We ran rSCAN on cubic MgMn4Nb (space group F-43m, cubic) (remark: doubtful: it includes the strain energy of another functional's geometry) and found that its heat of formation is 0.1 eV per atom.
When rhombohedral ZrHfGe2 (space group R-3m, rhombohedral) is calculated with hybrid DFT (HSE06), the heat of formation is -0.8 eV per atom.
We ran hybrid DFT (HSE06) on tetragonal AgNi2V (space group P4/mmm, tetragonal) and found that its heat of formation is 0.1 eV per atom.
We ran r2SCAN+SOC on monoclinic TiTaGe2Si2 (space group C2/m, monoclinic) and found that its volume is 15 Å^3/atom.
We ran hybrid DFT (HSE06) on hexagonal CoTiSi (space group P-62m, hexagonal) (+2.4% uniaxial strain along [11-20]) and found that its volume is 13 Å^3/atom.
When rhombohedral NiCaF6 (space group R-3, rhombohedral) (+1.5% uniaxial strain along [1-100]) is calculated with DFT (PBEsol) (remark: without LO-TO splitting), the maximum zone-center phonon frequency (no LO-TO splitting) is 624 1/cm.
In the lab, unstrained InNb3 (Pm-3n) shows a volume of 18.64 Å³/atom (diffraction). When β-W-type InNb3 (+1% biaxial strain in the (110) plane) is calculated with DFT (r2SCAN), the volume is 19 Å^3/atom.
Experimentally, Fe (bcc, Im-3m) at ambient pressure has a bulk modulus of 168.3 GPa. When cubic Fe (space group Fm-3m, cubic) (at 7.5 GPa) is calculated with DFT (r2SCAN) (remark: doubtful), the bulk modulus B is 349 GPa.
We ran MS2 on Cu3Au-type Ir3Ti and found that its N(E) within ~0.2 eV of E_F is 0.647 states/eV per atom and its average band velocity magnitude at E_F is 4.851 10⁵ m/s.
In the lab, unstrained HfO2 (monoclinic, P21/c) shows a thermal conductivity of 1.67 W/(m K) (311 K). In the lab, unstrained HfO2 (phase not stated) shows an electronic permittivity of 4 (from refractive index squared), a thermal conductivity of 1.1 W/(m K) (298 K) and a thermal conductivity of 1.14 W/(m K) (298 to 698 K). We ran DFT (PBEsol) on t-HfO2 (-1% uniaxial strain along [110]) and found that its lowest optical phonon frequency at Γ (imaginary shown as negative) is 83.83 1/cm, its mean high-frequency relative permittivity is 5.178, its orientation-averaged phonon thermal conductivity at 300 K is 4.601 W/mK, its lattice thermal conductivity perpendicular to the c axis at 300 K is 5.066 W/mK, its lattice thermal conductivity κ_L along c at 300 K is 3.670 W/mK and its average lattice thermal conductivity of the isotopically pure crystal at 300 K is 4.605 W/mK.
When NaCaLaBr6 (space group P3) (-2.25% biaxial strain in the (11-20) plane) is calculated with DFT (PBEsol), the volume is 27 Å^3/atom.
When hexagonal TiGe2 (space group P6_222, hexagonal) is calculated with SevenNet-l3i5 (machine-learned potential) (remark: without LO-TO splitting), the maximum zone-center phonon frequency (no LO-TO splitting) is 279 1/cm.
We ran PET-OMat-S (machine-learned potential) on trigonal Sn2BaTe3 (space group P-3m1, trigonal) and found that its heat of formation is -0.8 eV per atom.
When trigonal B3GaP4 (space group P3m1, trigonal) is calculated with DFT (r2SCAN), the lowest optical phonon frequency at Γ (imaginary shown as negative) is 99.53 1/cm.
We ran LAK on tetragonal BeMgSe2 (space group P-4m2, tetragonal) (remark: doubtful: the cell and its end members may not have kept one structure) and found that its MgSe–BeSe mixing energy (F-43m endmembers as reference) is 77.80 meV/atom.
When orthorhombic BeSrBaAs2 (space group Cmc2_1, orthorhombic) is calculated with PET-OMat-S (machine-learned potential), the volume is 29 Å^3/atom.
When trigonal SnSi3 (space group P-3m1, trigonal) (+4.5% uniaxial strain along [0001], other dimensions held) is calculated with GFN1-xTB (tight binding), the energy difference ΔE with respect to the unstrained lattice is 21.37 meV/atom and the longitudinal stress in uniaxial tension (+) or compression (−) is 5.940 GPa.
When tetragonal AgPN2 (space group I-42d, tetragonal) is calculated with optB88-vdW, the volume is 11 Å^3/atom.
When triclinic GaSnCsF6 (space group P1, triclinic) (-1.2% uniaxial strain along [001]) is calculated with CAM-B3LYP (remark: doubtful: this method may have relaxed the cell to another structure than the given one), the lowest optical phonon frequency at Γ (imaginary shown as negative) is 19.84 1/cm.
We ran DFT (r2SCAN) on hexagonal ScHf2N (space group P6_3/mmc, hexagonal) and found that its crystallographic density D_x is 9.772 g/cc, its average nearest-neighbor distance ⟨d_NN⟩ is 2.502 angstrom, its unit-cell parameter a is 3.228 angstrom, its c is 15.66 angstrom and its ⟨d⟩ from the Sc site to its 12 NNs is 3.229 angstrom.
When A15 PtV3 (space group Pm-3n, cubic) (+1.6% biaxial strain in the (001) plane) is calculated with DFT (PBEsol), the lowest optical phonon frequency at Γ (imaginary shown as negative) is 86.40 1/cm.
When hexagonal SnV (space group P6/mmm, hexagonal) is calculated with DFT (r2SCAN), the ρλ figure of merit for c-axis transport is 44.96 10⁻¹⁶ Ω m².
We ran DFT (PBEsol) on monoclinic GaAlSc2N4 (space group C2/m, monoclinic) (+2.4% biaxial strain in the (001) plane) and found that its calculated minimum direct band gap is 1.455 eV.
We ran PET-MAD-S 1.6 (machine-learned potential) on orthorhombic Cu5Au3 (space group Cmmm, orthorhombic) (at 3 GPa) (remark: without LO-TO splitting) and found that its maximum zone-center phonon frequency (no LO-TO splitting) is 212 1/cm.